First-principles data

AlCuCl4 (I-4, tetragonal) / hybrid DFT (HSE06) / calculated minimum vertical band gap: 4.686 eV; vs measured: AlCuCl4 (P-42c): optical gap = 4.3 eV (powder, diffuse reflectance edge)
SnCu2Cl6 (R3, rhombohedral) / r²SCAN+D3(BJ) / calculated minimum vertical band gap: 1.016 eV
Zn5MgTe6 (P3m1, trigonal), ε_biax = -0.8% in the (10-10) plane / hybrid DFT (HSE06) / calculated minimum vertical band gap: 2.279 eV
Ga3InTe3S (P3m1, trigonal) / rVV10 / calculated minimum vertical band gap: 0.230 eV